At the PBEsol+SOC level, V4SnC2Se (space group P-6m2, #187) shows a theoretical band gap of 0.00 eV.
At the DD-RSH-CAM level, the silver manganese indium telluride AgMn2InTe4 (space group I-42m, #121) (-1.5% biaxial strain parallel to (001)) shows a theoretical smallest direct gap of 2.117 eV and a largest spin moment on one atom of 4.717 μB.
At the SOGGA level, the nickel zinc antimonide Ni4ZnSb (space group C2/m, #12) shows a theoretical band gap of 0.00 eV.
According to AM05, the calcium gallium oxide Ca3Ga2O6 (space group I4/mmm, #139) has a mean electron effective mass of 0.38 electron masses.
According to SCAN, GaAlB2As3P (space group Pm) (remark: doubtful: it includes the strain energy of another functional's geometry) has an energy of mixing from GaAlB2P4 and GaAlB2As4 in the Pm structure of -31.42 meV/atom.
According to r2SCAN meta-GGA, the silver zinc hafnium telluride Ag2ZnHfTe4 (space group I-4, #82) has a mean electron effective mass of 0.48 electron masses.
According to PET-OMat-S (machine-learned potential), the sodium silver iodide NaAg4I5 (space group I4/mmm, #139) has a lowest optical phonon at the zone centre (negative if imaginary) of 18.82 cm⁻¹.
At the HSE06 hybrid DFT level, NaGaO2 (space group R-3m) shows a median energy of the optical transitions of 9.096 eV.
At the MACE-MPA-0 (machine-learned potential) level, the Rh-Sn compound RhSn2 (space group I4/mcm, #140) (+1% biaxial strain parallel to (110)) shows an energy relative to the unstrained cell of 2.540 meV/atom and a mean in-plane stress, positive in tension of 1.973 GPa.
According to GGA-PBEsol, the yttrium niobium oxide YNbO4 (space group C2/m, #12) has a mean electron effective mass of 1.21 electron masses.
At the PET-MAD-S 1.6+D3(BJ) (machine-learned potential) level, the strontium yttrium oxide SrY2O4 (space group Fd-3m, #227) shows a lowest optical phonon at the zone centre (negative if imaginary) of 101.5 cm⁻¹, a mean lattice thermal conductivity at 300 K of 12.49 W/(m K) and a mean lattice thermal conductivity at 300 K with a single isotope of each element of 12.51 W/(m K). In experiments on SrY2O4 (Pnma), the thermal conductivity is 7.6 W/(m K) (polycrystal, 99% dense, 300 K, laser flash with DSC heat capacity).
According to r2SCAN meta-GGA, ZnTl2SiSe4 (space group I-42m, #121) has a formation energy of -0.62 eV per atom.
According to PET-OMat-S (machine-learned potential), HfSnGe2O8 (space group P2/m) (remark: without LO-TO splitting) has a highest zone-center phonon frequency of 769 cm⁻¹.
According to r²SCAN+SOC, NaInSTe (space group Cc, #9) has a mean electron effective mass of 0.26 electron masses.
At the GGA-PBEsol level, the gallium carbide Ga4C3 (space group R-3m, #166) (lattice fixed to that of Al4C3) shows a lowest optical phonon at the zone centre (negative if imaginary) of 91.24 cm⁻¹.
At the GGA-PBEsol level, ordered Sr0.5Ca0.5IrFeGe2 (space group C222, #21) (remark: doubtful: it relaxed to a cell whose proportions differ from the given one's by over 8%) shows a theoretical band gap of 0.00 eV.